With v2-sregTM, we obtain for Cu5Zn2Ga [I4/mmm] (+2.4% uniaxial strain along [110]) a calculated bandgap of 0.0 eV.

With DFT-r2SCAN, we obtain for D1a MoNi4 (-1% biaxial strain parallel to (110)) a c of 3.487 Å, a density of 9.773 g cm⁻³, a mean nearest-neighbour distance of 2.482 Å, a minimum first-shell distance around Mo of 2.496 Å, a longest Mo–neighbour distance in the first coordination sphere of 2.554 Å and a perpendicular strain ε⊥ along the (110) normal of 1.074 %. As measured, unstrained MoNi4 (I4/m) has a = 5.72, c = 3.564 Å.

Calculations on CsNa2PSe4 [I-42m] with DFT-r2SCAN yield a formation enthalpy of -1.0 eV per atom.

Calculations on Ba2Zn2PBiO [No. 8] with DFT-PBEsol yield a formation enthalpy of -1.1 eV per atom.

Calculations on V3Nb2 [No. 166] with SevenNet-l3i5 (machine-learned potential) (remark: without LO-TO splitting) yield a top zone-centre optical mode of 212 cm⁻¹.

Calculations on LiMgCu12Al2 [No. 44] (+1.6% biaxial strain parallel to (010)) with MGGAC yield a density of electronic states g(E) within roughly 0.4 eV on either side of the Fermi level of 0.261 states/eV per atom.

Calculations on Sc3GaAl3N7 [No. 160] (+1% strain applied along the [1-100] axis) with DFT-PBEsol yield a hole effective mass mh* harmonically averaged over directions of 0.621 m_0, an energy relative to the unstrained structure of 1.083 meV per atom and a longitudinal stress in uniaxial tension (+) or compression (−) of 3.691 GPa.

Calculations on Ni5PbGe [No. 123] with HSEsol yield a bulk modulus B0 of 182 GPa.